First-principles data

* B2 AuY (space group Pm-3m): LDA density of states within about 0.2 eV of the Fermi energy 0.623 states/eV per atom, mean magnitude of the group velocity on the Fermi surface 6.048 10⁵ m/s
* CuMgBa (space group P4/nmm, #129), (001) in-plane biaxial strain of -1%: LDA density of states within about 0.2 eV of the Fermi energy 0.718 states/eV per atom
* WTa₂B₆ (space group R3̄m, #166): MS-PBEl density of states within about 0.2 eV of the Fermi energy 0.351 states/eV per atom
* Pd₅Ti₃ (space group P4/mmm, #123), under uniaxial strain of -2.4% in the [100] direction: HSE06 density of states within about 0.2 eV of the Fermi energy 0.469 states/eV per atom, strain energy E_s 1.051 meV/atom, uniaxial stress (+ tensile, − compressive) -0.840 GPa
* 1T-PdSe₂, under uniaxial strain of -2.4% in the [0001] direction: PBEsol density of states within about 0.2 eV of the Fermi energy 0.405 states/eV per atom, mean magnitude of the group velocity on the Fermi surface 5.743 10⁵ m/s, strain energy E_s 2.075 meV/atom, uniaxial stress (+ tensile, − compressive) -1.483 GPa
* Sn2ZrS3Te3 (space group P3m1), -0.8% uniaxial strain along [11-20]: rev-vdW-DF2 density of states within about 0.2 eV of the Fermi energy 0.364 states/eV per atom, strain energy E_s 0.355 meV/atom, uniaxial stress (+ tensile, − compressive) -0.500 GPa
* Sn₂Li₂La₃ (space group Immm, #71), (001) in-plane biaxial strain of -1.2%: PBEsol density of states within about 0.2 eV of the Fermi energy 1.044 states/eV per atom, strain energy E_s 1.473 meV/atom, mean biaxial stress (tension positive) -0.691 GPa
* Sc6MgZnO2 (space group Fm-3m), -0.8% biaxial strain in the (110) plane: r2SCAN density of states within about 0.2 eV of the Fermi energy 0.474 states/eV per atom, strain energy E_s 1.556 meV/atom, mean biaxial stress (tension positive) -1.868 GPa
* Nb2W7 (space group P-3m1): PBEsol (remark: doubtful) density of states within about 0.2 eV of the Fermi energy 0.398 states/eV per atom
* Sn₂CuPd₂Ni₃ (space group Pm, #6): r2SCAN density of states within about 0.2 eV of the Fermi energy 0.503 states/eV per atom
* WNi7 (space group I4/mmm): PBEsol density of states within about 0.2 eV of the Fermi energy 1.006 states/eV per atom
* Cd₃Mg₂SeTe₄ (space group I4mm, #107): LDA density of states within about 0.2 eV of the Fermi energy 0.310 states/eV per atom
* Ru₄Ti₃ (space group I4/mmm, #139): AM05 density of states within about 0.2 eV of the Fermi energy 1.019 states/eV per atom
* AlB2-type CrB2 (space group P6/mmm), -1.5% biaxial strain in the (0001) plane: BEEF-vdW density of states within about 0.2 eV of the Fermi energy 0.656 states/eV per atom, mean magnitude of the group velocity on the Fermi surface 3.203 10⁵ m/s, spin polarisation near the Fermi level 35.35 %, largest local magnetic moment (spin contribution) 1.114 μ_B, E_MCA (positive: easy axis, negative: easy plane) 0.024 meV/atom, volumetric magnetocrystalline anisotropy K_mc (positive for easy axis, negative for easy plane) 0.509 MJ/m³; vs experiment: unstrained CrB2 (hexagonal C32 (AlB2-type), P6/mmm): ordered moment 0.5 μB (single crystal, for Cr, neutron scattering)
* RbAuF4 (space group P4/mmm): r²SCAN+D3(BJ) density of states within about 0.2 eV of the Fermi energy 0.154 states/eV per atom
* MnP-type PdSi, under uniaxial strain of +1.5% in the [010] direction: PBEsol density of states within about 0.2 eV of the Fermi energy 0.228 states/eV per atom, strain energy E_s 0.913 meV/atom, uniaxial stress (+ tensile, − compressive) 1.429 GPa
* OsK₃S₄ (space group I4/mmm, #139): LDA density of states within about 0.2 eV of the Fermi energy 0.836 states/eV per atom, largest local magnetic moment (spin contribution) 0.000 μ_B
* SnPdCaGe (space group R3m, #160), fixed CaPdGaGe cell: revTPSS density of states within about 0.2 eV of the Fermi energy 0.420 states/eV per atom, mean magnitude of the group velocity on the Fermi surface 5.605 10⁵ m/s
* MnN2Se2 (space group P-3m1): r²SCAN+rVV10 density of states within about 0.2 eV of the Fermi energy 0.136 states/eV per atom, spin polarisation near the Fermi level 94.37 %, largest local magnetic moment (spin contribution) 3.335 μ_B
* Ir3Pt2Al5 (space group P4/mmm), -1% biaxial strain in the (001) plane: HSE06 density of states within about 0.2 eV of the Fermi energy 0.176 states/eV per atom
* Cu₂Ba₂PAs (space group P6̄m2, #187), (101̄0) in-plane biaxial strain of +3%: PBEsol density of states within about 0.2 eV of the Fermi energy 0.199 states/eV per atom, strain energy E_s 14.91 meV/atom, mean biaxial stress (tension positive) 3.384 GPa
* La₄GeSi₃ (space group Pmm2, #25), (001) in-plane biaxial strain of +0.75%: r2SCAN density of states within about 0.2 eV of the Fermi energy 0.861 states/eV per atom, strain energy E_s 1.261 meV/atom, mean biaxial stress (tension positive) 1.027 GPa
* C40 VSi₂: optB88-vdW density of states within about 0.2 eV of the Fermi energy 0.571 states/eV per atom
* cubic U₃Si: PBEsol density of states within about 0.2 eV of the Fermi energy 2.010 states/eV per atom, mean magnitude of the group velocity on the Fermi surface 1.770 10⁵ m/s, structural energy difference relative to the Fmmm form 31.24 meV/atom
* Cd₂SeTe (space group P4/nmm, #129): SCAN density of states within about 0.2 eV of the Fermi energy 0.242 states/eV per atom
* Al₂Fe₇ (space group P3̄m1, #164): r2SCAN density of states within about 0.2 eV of the Fermi energy 0.511 states/eV per atom, spin polarisation near the Fermi level -30.95 %, largest local magnetic moment (spin contribution) 2.548 μ_B
* AlB2-type NbB₂ (space group P6/mmm, #191): WC density of states within about 0.2 eV of the Fermi energy 0.347 states/eV per atom, mean magnitude of the group velocity on the Fermi surface 8.173 10⁵ m/s
* Cu₅AgNi (space group R3m, #160), (0001) in-plane biaxial strain of +1%: r2SCAN density of states within about 0.2 eV of the Fermi energy 0.425 states/eV per atom, strain energy E_s 2.184 meV/atom, mean biaxial stress (tension positive) 2.718 GPa
* Ag₂NiCo (space group P6̄m2, #187): r2SCAN (remark: doubtful: two programs disagree under PBEsol) density of states within about 0.2 eV of the Fermi energy 0.759 states/eV per atom, largest local magnetic moment (spin contribution) 2.006 μ_B
* Pd₂PtFeMn₂ (space group P4mm, #99), under uniaxial strain of +3% in the [110] direction: PBEsol (remark: not the ground state) density of states within about 0.2 eV of the Fermi energy 0.612 states/eV per atom, spin polarisation near the Fermi level -50.98 %, largest local magnetic moment (spin contribution) 3.823 μ_B, strain energy E_s 5.541 meV/atom, uniaxial stress (+ tensile, − compressive) 4.301 GPa
* Pt5NiPdSi2 (space group I-4m2): BEEF-vdW density of states within about 0.2 eV of the Fermi energy 0.697 states/eV per atom
* Ge₂SnSe₂Te₂ (space group C2/m, #12): LDA density of states within about 0.2 eV of the Fermi energy 0.400 states/eV per atom